Computed values

Task: estimate the GGA-PBEsol result for TiNbCo4 (space group R-3m).
Answer: average volume per atom 11.9 Å³ per atom

Q: What does GGA-PBEsol give for Pb2SnTiO6 (space group Pmm2)?
A: The average volume per atom is 13.2 Å³ per atom.

Task: estimate the PET-OMAD-S (machine-learned potential) result for Ga5AlN6 (space group P3m1).
Answer: average volume per atom 11.2 Å³ per atom

Q: What does GGA-PBEsol give for NiAs-type MoN (space group P63/mmc)?
A: The average volume per atom is 9.8 Å³ per atom.
When MoN (P63mc) is measured, the volume is 10.01 Å³/atom (diffraction).

Q: What does PET-OMAD-S (machine-learned potential) give for Hf2TiIrSi4 (space group Pm)?
A: The average volume per atom is 15.3 Å³ per atom.

Task: estimate the GGA-PBEsol result for HgZn2S2Se (space group Imm2).
Answer: average volume per atom 22.1 Å³ per atom

Task: estimate the GFN1-xTB (tight binding) result for V4CN3 (space group Pm-3m) (-2.4% uniaxial deformation along [001]).
Answer: average volume per atom 8.3 Å³ per atom

Q: What does GGA-PBEsol give for PbZrNSb (space group P3m1)?
A: The average volume per atom is 23.8 Å³ per atom.

Q: What does PET-OMat-S (machine-learned potential) give for PdFePt3Ni3 (space group P-4m2)?
A: The average volume per atom is 13.4 Å³ per atom.

Q: What does MACE-MPA-0+D3(BJ) (machine-learned potential) give for Cd5Se2Te3 (space group Cm)?
A: The average volume per atom is 32.4 Å³ per atom.

Q: What does GGA-PBE give for TaCrN2 (space group Pmm2)?
A: The average volume per atom is 9.6 Å³ per atom.

Q: What does rSCAN give for O3-NaScO2 (space group R-3m) (under biaxial strain of +3% in the (0001) plane)?
A: The average volume per atom is 12.2 Å³ per atom.
As measured, unstrained NaScO2 (R-3m) has a volume of 11.77 Å³/atom (diffraction).

Task: estimate the SevenNet-l3i5 (machine-learned potential) result for WGeSi (space group Cm) (-1.2% uniaxial strain along [100]).
Answer: average volume per atom 14.4 Å³ per atom

Q: What does PET-MAD-S 1.6 (machine-learned potential) give for CsPt2Se3 (space group R-3m)?
A: The average volume per atom is 29.4 Å³ per atom.

Task: estimate the rigid-ion Morse (force field) result for ZnSiO3 (space group Imm2) (under biaxial strain of -1.2% in the (100) plane).
Answer: average volume per atom 9.0 Å³ per atom
Experimentally, unstrained ZnSiO3 (C2/c) has a volume of 11.05 Å³/atom (diffraction).

Q: What does MACE-MPA-0 (machine-learned potential) give for Cu2S (space group Pn-3m) (+3% biaxial strain in the (001) plane)?
A: The average volume per atom is 20.4 Å³ per atom.
When unstrained Cu2S (P43212) is measured, the volume is 15.02 Å³/atom (diffraction).

Q: What does PET-MAD-S 1.6 (machine-learned potential) give for Ca3AsF3 (space group Pm-3m)?
A: The average volume per atom is 22.0 Å³ per atom.

Q: What does LDA give for SiGe (space group R3m)?
A: The average volume per atom is 20.8 Å³ per atom.

Q: What does PET-MAD-S 1.6 (machine-learned potential) give for TiAl (space group P4/nmm) (+3% uniaxial deformation along [110]) (remark: doubtful: it relaxed to a cell whose proportions differ from the given one's by over 8%)?
A: The average volume per atom is 16.6 Å³ per atom.

Q: What does GGA-PBEsol give for MgZn4O5 (space group R3m) (under biaxial strain of -2% in the (10-10) plane)?
A: The average volume per atom is 11.6 Å³ per atom.

Q: What does MACE-MPA-0 (machine-learned potential) give for InGaAl2O6 (space group R3) (+4.5% uniaxial strain along [1-100])?
A: The average volume per atom is 10.2 Å³ per atom.

Q: What does PET-OMat-S (machine-learned potential) give for Hf3Ti2CrN6 (space group Pm)?
A: The average volume per atom is 10.6 Å³ per atom.

Q: What does PET-MAD-S 1.6 (machine-learned potential) give for WMoO6 (space group P4/nmm)?
A: The average volume per atom is 14.1 Å³ per atom.

Task: estimate the r²SCAN result for AuO2 (space group Fd-3m).
Answer: average volume per atom 16.2 Å³ per atom